First-principles data

Crystal; Symmetry; Functional; Remark; Result; experiment
C40 TiSi2; -; DFT (PBE); -; V/N 14.2 Å³/atom; TiSi2 (Fddd): volume = 14.14 Å³/atom (diffraction)
DyPt3B2; P6/mmm; DFT (PBE); 4f levels left out; computed bandgap 0.00 eV; -